First-principles data

HSE06+D3 run on Pb2UO5 in Pbcn finished: volume per atom = 17 Å³ per atom
DFT-HSE06 run on double perovskite CdO₆Sr₂Te finished: calculated energy gap = 3.6 eV; vs expt.: band gap 3.8 eV (powder, diffuse reflectance)
DFT-r2SCAN run on rhombohedral Ag₆F₁₂Mg in R3̄ finished: net magnetization = 0.2 μ_B/atom
DFT-r2SCAN run on orthorhombic Hf₆N₁₂Sc₅ in Cmcm finished: volume per atom = 12 Å³ per atom
DFT-r2SCAN run on hexagonal HfRe₄Y (101̄3) in P6₃mc finished: surface energy = 2.7 J m⁻²
DFT-r2SCAN run on MoGe2 in Pnma, (102) surface, slab: large finished: Ead of H using r²SCAN = -0.14 eV, Ead of S using r²SCAN = -2.03 eV, r2SCAN adsorption energy of H relative to that of S = 1.89 eV
DFT-PBEsol run on Sc3Hf3Ru8Bi2 in Pm-3m, (210) surface finished: surface energy = 2.3 J m⁻²
DFT-r2SCAN run on monoclinic Ga₄Gd₁₂O₂₃ in Pm finished: calculated energy gap = 2.9 eV